Rb3NaPa3Se8 (space group R-3m) was studied in r²SCAN+rVV10, where its abs(m_spin) on Pa (SOC) equals 0.86 μB and its spin contribution to the total magnetic moment with SOC equals 2.78 μB per formula unit.
BaGa2AlGe (space group Imm2, No. 44) was studied in r²SCAN, where its mean atomic volume equals 22.7 Å³/atom.
HfZr6Nb (space group Amm2, No. 38) was studied in r²SCAN, where its real dielectric function ε1(633 nm) equals -6.7 and its imaginary part of the dielectric function at 633 nm equals 25.
Rh6AuZn5 (space group Immm, No. 71) was studied in r²SCAN, where its plasma frequency equals 4.18 eV, its Fermi-surface rms average of vF equals 3.44 ×10⁵ m/s, its ρ0λ product equals 10.9 ×10⁻¹⁶ Ω m², its minimum unscreened plasma frequency equals 3.71 eV, its largest principal plasma frequency equals 4.94 eV and its figure of merit ρλ along the optimal transport axis equals 8.13 ×10⁻¹⁶ Ω m².
Within r²SCAN+rVV10, In3PaSn2Te6 (space group C2/m, No. 12) is found to have an indium 5s occupation number per atom of 1.8, a VBM-referenced center of mass of the occupied In 5s partial DOS of -3.65 eV, an indium 5p occupation number per atom of 1.2, a protactinium 6d occupation number per atom of 2.9, a protactinium 5f occupation number per atom of 1.6 and a VBM-referenced center of mass of the occupied Pa 5f partial DOS of -1.38 eV.
KTlWS4 (space group P21/m, No. 11) was studied in r²SCAN+rVV10, where its mean atomic volume equals 27.9 Å³/atom.
NaAgHgCl4 (space group Imma, No. 74) was studied in r²SCAN+rVV10 shifted to the HSE06 gap, where its calculated energy difference ΔE (absorption onset minus band gap) equals 0.50 eV, its direct absorption onset at α = 10 μm⁻¹ equals 3.74 eV, its coefficient of direct absorption for 589 nm light equals 0.00 per μm and its photovoltaic efficiency limit of a 0.5 μm film from direct optical transitions equals 9.0 %.
Within r²SCAN+rVV10, K2Ce2US6 (space group C2/m, No. 12) is found to have an average electron effective mass of 42.00 mₑ.
Within r²SCAN, Y6Ir5Al7 (space group P63/mcm, No. 193) is found to have a small-sphere absorption in water over the 400–700 nm range of 16 μm²/μm³ and a small-sphere absorption in water over the 700–1350 nm range of 4.8 μm²/μm³.
CoTa2Se5 (space group Cmcm, No. 63) was studied in r²SCAN+rVV10, where its magnetisation μ0M equals 0.057 T and its spin polarization at the Fermi level equals -58 %.
K2Fe2O(BO3)2 (space group P321, No. 150) was studied in r²SCAN+U, where its density-of-states mass of conduction electrons equals 28 mₑ, its effective density of states in the conduction band at 300 K equals 3.8e+21 per cm³, its energy distance to the next-lowest conduction band with the same spin orientation equals 0.00 eV, its separation between Ec↑ and Ec↓ equals 0.01 eV, its mh equals 12 mₑ and its valence band DOS mass equals 8.9 mₑ.
As measured, Cs2CrUO6(IO3)2 (P21/c) has a volume of 18.48 Å³/atom (193 K, diffraction). Cs2CrUO6(IO3)2 (space group P21/c) was studied in r²SCAN, where its mean atomic volume equals 18.9 Å³/atom.
Mn3Ir (space group P63/mmc) was studied in r²SCAN, where its small-sphere absorption in water over the 400–700 nm range equals 12 μm²/μm³ and its small-sphere absorption in water over the 700–1350 nm range equals 4.4 μm²/μm³.
TmPtP (space group P-6m2, No. 187) was studied in r²SCAN, where its minimum platinum–phosphorus bond distance d_min equals 2.35 Å and its minimum thulium–platinum bond distance d_min equals 3.03 Å.
Sb3SeI7 (space group P3m1, No. 156) was studied in r²SCAN+rVV10, where its VBM-referenced center of mass of the occupied I 5p partial DOS equals -1.81 eV.
Ba8As3NI4 (space group R-3m, No. 166) was studied in r²SCAN+rVV10, where its formation energy from the elements equals -1.60 eV atom⁻¹.
Sr3Pd6PtB2 (space group R-3m) was studied in r²SCAN, where its Bader volume averaged over Sr sites equals 17.6 Å³, its Bader volume averaged over Pd sites equals 19.3 Å³, its Bader volume averaged over Pt sites equals 26.1 Å³ and its Bader volume averaged over B sites equals 7.6 Å³.
Within r²SCAN, V4MoCr3 (space group Pmmm, No. 47) is found to have a magnetisation μ0M of 0.20 T and a spin polarization at the Fermi level of -28 %.
Within r²SCAN, Ti6Mn5Ir (space group Immm, No. 71) is found to have a ρ × λ (worst axis) of 13.0 ×10⁻¹⁶ Ω m² and a current spin polarization of -22 %.
Na2MnHf2Te6 (space group C2/m, No. 12) was studied in r²SCAN+rVV10 shifted to the HSE06 gap, where its calculated energy difference ΔE (absorption onset minus band gap) equals 0.27 eV, its direct absorption onset at α = 10 μm⁻¹ equals 1.61 eV, its coefficient of direct absorption for 589 nm light equals 22 per μm and its photovoltaic efficiency limit of a 0.5 μm film from direct optical transitions equals 25.2 %.
Within r²SCAN+rVV10, KNaAs3 (space group Fmmm, No. 69) is found to have an energy offset between the first and second valence bands of 0.62 eV.
gadolinium oxyselenide (space group P-3m1, No. 164) was studied in r²SCAN, where its magnitude of CQ(O) equals 1.04 MHz, its frequency of the uppermost O NQR line equals 0.313 MHz, its main component Vzz of the EFG tensor at Se equals 5.69 ×10²¹ V/m² and its EFG asymmetry parameter η at the Se site equals 0.01.
Tl2O2BrCl (space group Pmm2, No. 25) was studied in r²SCAN+rVV10 shifted to the HSE06 gap, where its calculated energy difference ΔE (absorption onset minus band gap) equals 0.37 eV, its direct absorption onset at α = 10 μm⁻¹ equals 2.78 eV, its coefficient of direct absorption for 589 nm light equals 1.2 per μm and its photovoltaic efficiency limit of a 0.5 μm film from direct optical transitions equals 17.8 %.
LiAc2TcO6 (space group P21/c) was studied in r²SCAN, where its oxygen 2p occupation number per atom equals 4.8 and its VBM-referenced center of mass of the occupied O 2p partial DOS equals -3.45 eV.
Within r²SCAN, Ba2TaO4 (space group I4/mmm, No. 139) is found to have an imaginary part of the interband dielectric function at 3 eV of 0.48 and an imaginary part of the interband dielectric function at 5 eV of 1.4.
Within r²SCAN, Cr2TiSe4 (space group Cm, No. 8) is found to have an average Bader charge of Cr of 1.17 e, an average Bader charge of Ti of 1.60 e and an average Bader charge of Se of -0.99 e.
Within r²SCAN, Cd(SeH)Br (space group C2/m) is found to have a r2SCAN band gap without spin-orbit coupling of 2.58 eV.
ZnMoTeO6 (space group P21212, No. 18) was studied in r²SCAN+rVV10, where its average Bader charge of Zn equals 1.42 e, its average Bader charge of Mo equals 2.72 e, its average Bader charge of Te equals 2.48 e and its average Bader charge of O equals -1.10 e.
Ag3SbI2Cl6 (space group C2/m) was studied in r²SCAN+rVV10, where its formation energy from the elements equals -0.65 eV atom⁻¹.
Within r²SCAN, Ba2Cu2Ga (space group Immm, No. 71) is found to have a N_5d(EF) of Ba in states/(eV·Ba atom) of 0.92, a N_3d(EF) of Cu in states/(eV·Cu atom) of 0.12, a N_4s(EF) of Ga in states/(eV·Ga atom) of 0.029 and a N_4p(EF) of Ga in states/(eV·Ga atom) of 1.10.
Li2HfTiPt2In2 (space group P-4m2, No. 115) was studied in r²SCAN, where its EFG asymmetry parameter η at the Ti site equals 0.00, its magnitude of CQ(Ti) equals 2.63 MHz and its frequency of the uppermost Ti NQR line equals 0.565 MHz.
AgBiOF2 (space group Cmcm, No. 63) was studied in r²SCAN shifted to the HSE06 gap, where its refractive index along the a axis at 589 nm equals 2.17, its refractive index nb at 589 nm equals 2.09 and its refractive index along the c axis at 589 nm equals 2.00.